First-principles data

| Compound | Space group | Case | Functional | Remark | Highest Γ-point phonon frequency [cm-1] | experiment |
|---|---|---|---|---|---|---|
| tetragonal BaO2 | I4/mmm | - | PBE | without LO-TO splitting | 881 | highest zone-centre phonon = 843 cm⁻¹ (powder, Raman) |
| Mg2CdZnO4 | Pm | +1.6% biaxial strain in the (001) plane, other dimensions held | PBEsol | without LO-TO splitting | 553 | - |
| HfWC2 | P4/mmm | - | PET-MAD-S 1.6 (machine-learned potential) | without LO-TO splitting | 664 | - |
| YLuAl2O6 | P-3m1 | -3.6% biaxial strain in the (0001) plane, other dimensions held | MACE-MPA-0 (machine-learned potential) | without LO-TO splitting | 864 | - |